First-principles data

Within PET-OMAD-S (machine-learned potential), cadmium germanium nitride (P3m1, #156) is found to have a bulk elastic modulus of 127 GPa.
Within PET-OMAD-S (machine-learned potential), Al5In3P3As2Sb3 (Pm, #6) is found to have a bulk elastic modulus of 59 GPa.
Ni4P2SbAsS4 (P1, #1) was studied in SevenNet-l3i5 (machine-learned potential), where its bulk elastic modulus equals 107 GPa.
Th2Se3S3 (Pm, #6) was studied in rVV10, where its bulk elastic modulus equals 34 GPa.
NiAgAl2 (R-3m, #166) was studied in WC, where its bulk elastic modulus equals 129 GPa.
BaPbSn2O6 (Pmm2) was studied in MACE-MPA-0 (machine-learned potential), where its bulk elastic modulus equals 119 GPa.
AlGa3Te2Se2 (P3m1, #156) was studied in PET-OMat-S+D3(BJ) (machine-learned potential), where its bulk elastic modulus equals 28 GPa.
In6As5P (Cm, #8) was studied in PET-OMat-S (machine-learned potential), where its bulk elastic modulus equals 49 GPa.
Within PET-OMat-S (machine-learned potential), Pd3Ni3Ge2Si (Pm, #6) is found to have a bulk elastic modulus of 160 GPa.
Cu2InAlO4 (P-6m2) was studied in SevenNet-0 (machine-learned potential), where its bulk elastic modulus equals 137 GPa.
Within PET-MAD-S 1.6+D3(BJ) (machine-learned potential), BiSbI6 (P312, #149) is found to have a bulk elastic modulus of 11 GPa.
When Ca2SnO4 (Pbam) is measured, the bulk modulus is 125 GPa (orthorhombic Pb2PtO4-type, 300 K, high-pressure synchrotron powder XRD). Within MACE-MPA-0 (machine-learned potential), calcium orthostannate (Pbam, #55) is found to have a bulk elastic modulus of 118 GPa.